Simulation summary

We ran PBEsol+DMFT on Ca1 Co1 Sb2 (No. 129) (external pressure of 8 GPa) and found that its largest long-lived d-shell local moment in the paramagnetic state is 0.369 μ_B, its largest equal-time local magnetic moment of any d shell is 1.382 μ_B and its QP mass enhancement is 1.590.

When xenon (No. 229) is calculated with DFT (LDA) (remark: doubtful), the m_h* (harmonic average over directions) is 1.048 mₑ.

When selenium trioxide (No. 40) is calculated with HSE06+D3, the volume is 15.3 Å³ per atom. Measurements on SeO3 (P-421c) find a volume of 15.32 Å³/atom (diffraction).

We ran DFT-r2SCAN on Cr10 Re1 W1 (No. 2) and found that its lattice constant a is 4.785 angstrom, its lattice parameter b is 5.787 angstrom, its c is 6.307 angstrom, its calculated density is 10.20 g cm⁻³ and its average distance from each atom to its closest neighbor is 2.466 angstrom.

When C1 Cd1 Mo1 Nb1 (No. 164) is calculated with DFT-PBEsol, the volume is 14.8 Å³ per atom.

When Ba3 Hf1 O7 Sn1 (No. 107) is calculated with MACE-MPA-0 (machine-learned potential), the second-order elastic constant C44 is 53.16 GPa, the polycrystalline Poisson's ratio ν (Hill average) is 0.270, the longitudinal sound velocity v_l (polycrystalline) is 5.363 km/s, the v_t (polycrystal) is 3.010 km/s and the elastic Debye temperature θ_D is 394.9 K.

When Ge3 Si1 (No. 122) is calculated with DFT (LDA), the computed direct band gap is 0.601 eV.

When Cd1 Cs1 Lu1 S3 (No. 63) is calculated with SCAN, the ΔH_f is -1.63 eV/atom.

When Cd2 Pb1 S1 Se2 (No. 8) is calculated with DFT (LDA) (remark: doubtful), the electron effective mass is 0.58 mₑ.

We ran DFT-r2SCAN on Cr1 Lu1 O4 (No. 141) ((001)-layered antiferromagnetic order) and found that its magnetization M is 0.00 Bohr magnetons per atom.

When O8 Rh1 S1 Se1 (No. 8) (external pressure of 4 GPa) is calculated with rev-vdW-DF2, the longest O–X distance (X = first-shell neighbor) is 1.983 angstrom and the volumetric strain is -13.00 %.

When Au3 Co1 In2 Sn3 (No. 156) is calculated with vdW-DF2 (remark: not the ground state), the computed band gap E_g is 0.00 eV.

When Fe3 Ni1 (No. 65) is calculated with WC (remark: doubtful: it includes the strain energy of another functional's geometry), the ΔE (vs. R-3m phase) is -4.99 meV atom⁻¹.

We ran DFT-PBEsol on Co2 Ti1 (No. 65) and found that its average DOS within approximately ±0.2 eV of the Fermi level is 1.054 states/eV per atom, its spin polarisation near the Fermi level is -20.36 % and its max. atomic spin moment m_s is 0.263 μ_B.

When Ge1 Mg2 O6 Sn3 (No. 8) (in the unit cell of Mg2CdSn3O6) is calculated with DFT-r2SCAN, the computed band gap E_g is 1.35 eV.

When Cu1 Lu1 O2 (No. 166) (-1.6% [1-100] uniaxial strain) is calculated with MACE-MPA-0 (machine-learned potential), the energy relative to the unstrained structure is 1.823 meV atom⁻¹ and the stress along the uniaxial loading direction (positive for tension) is -2.456 GPa.

When neptunium tetrafluoride (No. 141) is calculated with DFT-PBEsol, the max. atomic spin moment m_s is 2.589 μ_B.

When In1 Sb1 Sn1 (No. 216) is calculated with PET-OMAD-S (machine-learned potential), the volume is 29.9 Å³ per atom.

When Co4 Ga1 Sc5 (No. 123) (+2.4% [100] uniaxial strain) is calculated with DFT-r2SCAN, the average DOS within approximately ±0.2 eV of the Fermi level is 0.385 states/eV per atom, the spin polarisation near the Fermi level is 17.47 % and the max. atomic spin moment m_s is 1.189 μ_B.

When C16H28AgN2O2 (No. 15) is calculated with rVV10, the lowest ω_opt(Γ) (< 0 if imaginary) is 21.79 1/cm.

We ran DFT-PBEsol on Fe1 Ir3 (No. 63) (biaxially strained by +2% in the (001) plane, cell otherwise fixed) and found that its magnetization M is 0.00 Bohr magnetons per atom.

We ran DFT-r2SCAN on Sn2SiGe2 (R3m) and found that its volume is 27.0 Å³ per atom.

When HgBr3 (C2) is calculated with vdW-DF2 (remark: doubtful: it relaxed to a cell whose proportions differ from the given one's by over 8%), the ΔH_f is -0.62 eV/atom.

We ran r²SCAN+rVV10 on Mo1 Se2 Te2 Ti1 (No. 156) (+2.4% biaxial strain parallel to (0001)) and found that its volume is 24.9 Å³ per atom.